Simulation summary

Rh3S8 (R-3, No. 148) was studied in r2SCAN, where its shear modulus equals 64 GPa and its Young's modulus equals 161 GPa.
In experiments on Bi0.5Y0.5VO4 (alloy, I41/amd), the band gap is 2.7 eV (diffuse reflectance onset). Within DD-r²SCANH with spin-orbit coupling, V2BiYO8 (I-4m2, No. 119) is found to have a computed band gap of 4.59 eV.
Within r2SCAN, a Pd2BaS4(100) slab (P21/m, No. 11) is found to have a surface energy of 0.70 J/m².
Within r2SCAN, Ga2AlAsTe3 (P1) is found to have a volume of 29.1 Å³ per atom.
Within r²SCAN+rVV10, Ga3CuAs2Se2 (P-4m2, No. 115) is found to have a formation energy of -0.49 eV per atom.
Within r2SCAN, a Ga3Sr3SbSi2O14(20-21) slab (P321, No. 150) (remark: may be polar) is found to have a surface energy of 1.42 J/m².
Within HSE06 with spin-orbit coupling where it matters, averaged at 300 K, over all directions, InBiTe (Pnma, No. 62) is found to have a mean hole mass in HSE06 of 0.43 mₑ.
BaAl4S7 (Pmn21) was studied in r2SCAN, where its bulk modulus equals 35 GPa.
ZnIr2Cr (P4/mmm, No. 123) was studied in r2SCAN, where its largest atomic moment equals 2.37 μB, its magnetisation equals 0.00 T, its size of the spin polarisation at Fermi level equals 0.00 % and its lead of parallel spins over the best other order equals -181 meV per magnetic atom.
Ni2FeSbO6 (R3) was studied in r²SCAN+U, where its computed least direct gap equals 2.38 eV.
A Co interstitial in AgAsS (Pnma, No. 62) was studied in the study of a defect (r²SCAN, against HSE06's band edges), where its defect's formation energy in mid-gap, under the growth that favours it equals 2.47 eV and its interstitial's formation energy in mid-gap, from its element equals 1.33 eV.
Within r2SCAN, a NbTiB3(010) slab (Cmcm, No. 63) is found to have a surface energy of 3.41 J/m².
NbSn16Ca7O32 (Cm, No. 8) was studied in r2SCAN, where its bulk modulus equals 76 GPa.
When InGaO3 (P63/mmc) is measured, the volume is 11.42 Å³/atom (diffraction). Within r²SCAN+rVV10, hexagonal InGaO3 (P63/mmc) is found to have a volume of 11.4 Å³ per atom.
Within r2SCAN, Sn15Pt16MnMg32 (Fmm2, No. 42) (remark: the magnetic order is undecided) is found to have a net magnetic moment of 0.07 μB per atom.
ZrHf4N6 (Cmcm, No. 63) was studied in r2SCAN, where its net magnetic moment equals 0.00 μB per atom.
Within r²SCAN+U, Sn5Ni3Li4O16 (P1, No. 1) (remark: the crystal is unstable) is found to have an energy to give off O2 of -0.54 eV per molecule.
Y12Ni6Sb (Im-3) was studied in r2SCAN, where its bulk modulus equals 60 GPa.
Within r²SCAN+rVV10, RhZn7Hg24Se32 (I-42m, No. 121) is found to have a volume of 27.2 Å³ per atom.
Within r2SCAN, InAuZr (F-43m, No. 216) is found to have an electronic permittivity by r2SCAN of 20.49.
a RuMnAs(11-22) slab (P-62m, No. 189) was studied in r2SCAN, where its surface energy equals 1.48 J/m².
Within r2SCAN, a chalcopyrite SnMgAs2(110) slab (I-42d, No. 122) (remark: on (110), C nearest to Sn, O to As and Mg) is found to have an energy of CO2's fragments side by side in r2SCAN of 0.86 eV.
Bi2Hf (Pnnm, No. 58) was studied in r²SCAN+rVV10, where its net magnetic moment equals 0.00 μB per atom.
Within r²SCAN+rVV10, an YLa4Te7(20-3) slab (C2/m, No. 12) is found to have a surface energy of 0.64 J/m².
Within LDA, GaY3N2 (P63/mmc, No. 194) is found to have a bulk modulus of 118 GPa.
Within r²SCAN+U+rVV10, the (111) surface plane of CaFe2O4 (calcium ferrite) (Pnma, No. 62) is found to have a surface energy of 1.56 J/m².
The (001) surface of La3PtSi3 (Imm2) was studied in r2SCAN (remark: on the first side of (001), C next to La, H to La and Si), where its barrier to splitting adsorbed CH4 in r2SCAN equals 0.95 eV, its barrier to splitting gaseous CH4 in r2SCAN equals 0.805 eV, its energy of CH4's fragments side by side in r2SCAN equals 0.20 eV and its transition-state energy for splitting CH4 in r2SCAN equals 0.80 eV.
Within an estimate of Ce³⁺'s light (r²SCAN+U ΔSCF and a learned potential's force constants, scaled to measurement), Na2Ca2(CO3)3 (Amm2) is found to have an estimated energy of Ce³⁺'s 5d-4f emission of 3.49 eV.
Ta2S3 (P21/m) was studied in r²SCAN+rVV10, where its bulk modulus equals 106 GPa.
Within the study of a defect (r²SCAN+rVV10, against HSE06's band edges), a H interstitial in ZB indium arsenide is found to have a defect's formation energy in mid-gap, under the growth that favours it of 1.42 eV.
TlAs (C2/m, No. 12) was studied in r²SCAN+rVV10, where its net magnetic moment equals 0.00 μB per atom.
In2CaP2 (P63/mmc, No. 194) was studied in HSE06, where its computed least direct gap equals 1.29 eV, its density equals 4.45 g/cm³ and its energy above competing phases equals -56 meV/atom.